Formula; Space group; Case; Method; Remark; Calculated direct band gap [eV]; experiment
ordered In₀.₅Sc₀.₅N; P4/mmm, no. 123; -; r²SCAN; -; 1.175; -
ZnHgCdS₃; P3m1, no. 156; +4.5% shear, axes [11̄00] and [112̄0]; GGA-PBEsol; -; 0.428; -
antifluorite Li₂S; Fm3̄m, no. 225; -; GW (G0W0 from PBE); -; 6.132; -
WMoSi4; P2; -; HSEsol; doubtful: the step to a band edge, which was taken from another method's bands, may not hold here; 1.039; -
InZnAlO₄; R3m, no. 160; -; GGA-PBEsol; -; 1.841; -
BaPS₃; P2₁/c, no. 14; -; GGA-PBEsol; -; 3.056; band gap = 4.3 eV (powder, 295 K, UV-vis diffuse reflectance)
Sn₂PbBaO₆; P4/mmm, no. 123; +0.8% (001) biaxial strain; GGA-PBE; -; 1.318; -
SnBiSbSe4; -; sheet; HSEsol; -; 1.122; -
Sr₂CP₂Cl₂; C2/m, no. 12; -; PBE0@PBE; -; 3.074; -
AlNaK₂F₆; Fm3̄m, no. 225; -2.25% biaxial (111) strain at constant perpendicular cell length; HSE06@PBE; -; 9.710; -
SnS; Pnma, no. 62; +1.5% (100) biaxial strain; GGA-PBEsol; -; 0.810; unstrained SnS (orthorhombic, Pnma): smallest direct gap = 1.3 eV
Zn₂SiO₄ phase II; -; +0.75% (001) biaxial strain; HSE06@PBE; -; 4.731; unstrained Zn2SiO4 (willemite, R-3): band gap = 5.4 eV